First-principles data

Within GGA-PBE, the (100) surface of Ca2As [I4/mmm] (6.9 Å film) is found to have a work function of 2.90 eV. Hf2Ti5N7 [P-1] was studied in r2SCAN meta-GGA, where its lattice constant a equals 3.064 angstrom, its b-axis lattice constant equals 6.868 angstrom and its length of lattice vector c equals 7.514 angstrom. A Zn-on-B substitution in w-BN (substitution level 1/18) was studied in GGA-PBEsol, where its calculated widest DOS gap near the Fermi level E_F equals 4.638 eV and its calculated energy of the lowest unoccupied state relative to the highest occupied state equals 0.000 eV. Measurements on undoped BN (h-BN, P63/mmc) find a band gap of 5.97 eV (approximate). InScY2F12 [I-42m] was studied in DFT-LDA (remark: doubtful: it includes the strain energy of another functional's geometry), where its mixing energy relative to YScF6 and YInF6 in the C2 structure equals -3.258 meV/atom. ordered AlP0.4As0.6 [I-4m2] was studied in GGA-PBEsol (remark: without LO-TO splitting), where its highest Γ-point phonon frequency equals 444 cm^-1. Within r2SCAN meta-GGA, the Heusler SnTiRu2(110) surface (4.4 Å thick layer) is found to have a work function of 4.44 eV. A neutral Ni vacancy in CoPtNi [P3m1] (27-atom cell, from the pure elements) was studied in GGA-PBEsol, where its E_f equals 1.72 eV. The (110) surface of MgO [Fm-3m] (15.0 Å film) was studied in MS2, where its calculated min. direct gap equals 2.316 eV. In the lab, bulk MgO (rock-salt, Fm-3m) shows a band gap of 7.8 eV (approximate). Within MACE-MPA-0 (machine-learned potential), ZnCuNi2 [Fm-3m] is found to have a formation enthalpy of -0.10 eV atom⁻¹. Neutral interstitial Hg (Hg_i) in HgMg2 [Pnma] (24-site supercell) was studied in GGA-PBE, where its electronic DOS in a window of about ±0.4 eV centered on the Fermi energy equals 0.329 states/eV per atom. Within GGA-PBE, a neutral Ga monovacancy (V_Ga) in GaIn2P3 [P3m1] (24-atom cell, chemical potentials of the pure elements) (remark: doubtful: it includes the strain energy of another functional's geometry) is found to have an E_f of 3.77 eV. Within GGA-PBE, substitutional Sb on the Ge site (Sb_Ge) (site 2 of 4) in Ge4Si3C [Pm] (6.25% Sb substitution) is found to have a lattice constant a of 6.605 angstrom, a b-axis lattice constant of 3.816 angstrom, a length of lattice vector c of 6.603 angstrom, a ⟨d_NN⟩ (dopant site, 4-fold coordination) of 2.597 angstrom and a relative change in volume per atom of 1.851 %. Within r2SCAN meta-GGA, a (001) slab of Co3Se4 (t ≈ 11 Å, outermost Se atoms replaced with S) is found to have an electronic DOS in a window of about ±0.2 eV centered on the Fermi energy of 0.812 states/eV per atom. Within GGA-PBE, a neutral S monovacancy (V_S) (next to 3 Sn) in ReSnS4 [P-6m2] (24-atom cell, chemical potentials of the pure elements) (remark: doubtful: it includes the strain energy of another functional's geometry) is found to have an E_f of 0.61 eV. Within MACE-MPA-0+D3(BJ) (machine-learned potential), Bi4Sb2Te9 [C2/m] is found to have a B_0 of 39 GPa. spinel Sn3N4 [Fd-3m] was studied in revPBE, where its calculated widest DOS gap near the Fermi level E_F equals 0.488 eV and its calculated energy of the lowest unoccupied state relative to the highest occupied state equals 0.488 eV. As measured, Sn3N4 (Fd-3m) has a band gap of 1.6 eV (powder, soft X-ray absorption and emission spectroscopy). ScInO3 [R3c] was studied in DFT-LDA, where its cell volume per atom equals 11.9 A^3/atom. Within EAM (force field), the Ni2Fe(110) surface [Pmmm] (8.1 Å thick layer) is found to have a surface energy of 1.67 J/m2. Within GGA-PBE, the ordered Sn0.25Si0.75(11-20) surface [P3m1] (8.1 Å film with H-terminated surfaces) is found to have a surface energy referenced to the bulk and molecular H2 of 0.097 J/m2. Within DFT-LDA, WV [Cmmm] is found to have a calculated band gap E_g of 0.00 eV. Substitutional P on the Se site (P_Se) in Cu3SSe2 [Cmcm] (1/12 substitution) was studied in GGA-PBE, where its lattice constant a equals 3.843 angstrom, its b-axis lattice constant equals 6.901 angstrom, its length of lattice vector c equals 17.09 angstrom, its ⟨d_NN⟩ (dopant site, 4-fold coordination) equals 2.260 angstrom and its relative change in volume per atom equals -0.740 %. Ga substituting for Zn in MgZnTe2 [P-4m2] (1 in 8) was studied in r2SCAN meta-GGA, where its net magnetic moment of the simulation cell (spin only) equals 0.926 μB and its largest local magnetic moment (spin contribution) equals 0.226 μB. Within PET-OMat-S (machine-learned potential), the FeHfSi(010) surface [Pnma] (7.9 Å thick layer) is found to have a surface energy of 2.43 J/m2. Within rev-vdW-DF2, neutral antisite Te on the Se sublattice (Te_Se) (site 3 of 4) in WSeTe [P3m1] (36-site supercell) is found to have an average outward movement of the atoms coordinating the defect site of 0.105 angstrom and a largest atomic shift in the host crystal of 0.105 angstrom.